{"compound": "Nd10OSe14", "space_group": "I41/acd", "method": "rev-vdW-DF2", "remark": "4f levels left out", "calculated electronic band gap [eV]": 1.37}
{"compound": "monoclinic FePS₃", "space_group": "C2/m", "system": "at the r2SCAN+rVV10 geometry", "method": "r2SCAN0", "calculated electronic band gap [eV]": 3.81}
{"compound": "cubanite (CuFe₂S₃)", "space_group": "Pnma", "method": "B3LYP", "calculated electronic band gap [eV]": 2.22}
{"compound": "orthorhombic B₄O₇Pb", "space_group": "Pmn2₁", "method": "rVV10", "calculated electronic band gap [eV]": 4.11}
{"compound": "monoclinic Ag₃O₄V", "system": "structure from r2SCAN relaxation", "method": "GLLB-SC", "calculated electronic band gap [eV]": 1.87}
{"compound": "monoclinic Cl₂NbS₂", "space_group": "C2/m", "method": "optB86b-vdW", "calculated electronic band gap [eV]": 1.34, "observed": "band gap 1.89 eV (single crystal, 298 K, indirect, optical absorption)"}
{"compound": "monoclinic CoP₂", "space_group": "P2₁/c", "system": "structure from r2SCAN relaxation", "method": "HSE06 with spin-orbit coupling", "calculated electronic band gap [eV]": 0.77, "observed": "band gap 0.34 eV (powder, temperature dependence of resistivity)"}
{"compound": "TlHgCl3", "space_group": "Pnma", "system": "on the r2SCAN+rVV10 structure", "method": "QSGW with the vertex", "calculated electronic band gap [eV]": 4.78, "observed": "band gap 2.74 eV (single crystal, 292 K, optical absorption edge)"}
{"compound": "trigonal CaI₂", "space_group": "P3̄m1", "system": "at the r2SCAN+rVV10 geometry", "method": "DD-RSH-CAM with spin-orbit coupling", "calculated electronic band gap [eV]": 5.52, "observed": "band gap 6.0 eV"}
{"compound": "HgTe", "space_group": "F-43m", "method": "revPBE+D3", "calculated electronic band gap [eV]": 0.00, "observed": "band gap 0.0 eV (zincblende, 298 K, zero-gap, direct)"}
{"compound": "marcasite-type OsP2", "space_group": "Pnnm", "method": "B3LYP", "calculated electronic band gap [eV]": 1.74, "observed": "band gap 1.13 eV (powder, 298 K, diffuse reflectance)"}
{"compound": "cubic CoSb₃", "space_group": "Im3̄", "method": "r2SCAN0", "calculated electronic band gap [eV]": 1.38, "observed": "band gap 0.03 eV (skutterudite, ultraviolet photoemission spectroscopy)"}